Calculated properties

Fe2Si (space group P-3m1) by r²SCAN (remark: doubtful) => cell volume per atom 10.6 Å³ per atom
monoclinic ClF3H2Na2 (space group Pm, monoclinic), +3% biaxial strain in the (001) plane by HSE => cell volume per atom 15.6 Å³ per atom
monoclinic Ag3As2O8Sc (space group C2/m, monoclinic), +1% uniaxial strain along [010] by r²SCAN => cell volume per atom 13.4 Å³ per atom
tetragonal AgPdY2 (space group P4/mmm, tetragonal) by GGA-PBEsol => cell volume per atom 21.9 Å³ per atom
hexagonal InTi5 (space group P-62m, hexagonal), -0.5% biaxial strain in the (0001) plane by HSE => cell volume per atom 17.6 Å³ per atom
tetragonal PtSn2 (space group I4/mcm, tetragonal) by HSE => cell volume per atom 20.9 Å³ per atom [observed: PtSn2 (Fm-3m): volume 22.19 Å³/atom (diffraction)]
trigonal S5SeTaTi2 (space group P3m1, trigonal), at 3 GPa by r2SCAN+D3(BJ) => cell volume per atom 18.4 Å³ per atom
rhombohedral IrSc2Ti3 (space group R-3m, rhombohedral) by r²SCAN => cell volume per atom 18.8 Å³ per atom
monoclinic ordered In0.5Ga0.5As0.25Sb0.25P0.5 (space group Pm, monoclinic) by HSE => cell volume per atom 25.7 Å³ per atom
orthorhombic Cs3FrI4 (space group Cmmm, orthorhombic) by N12 => cell volume per atom 60.5 Å³ per atom
cubic CoGeIrMn (space group F-43m, cubic), at 3 GPa by GGA-PBEsol => cell volume per atom 12.6 Å³ per atom
tetragonal AsGa4NPSb (space group I-4, tetragonal) by PET-OMat-S (machine-learned potential) => cell volume per atom 20.5 Å³ per atom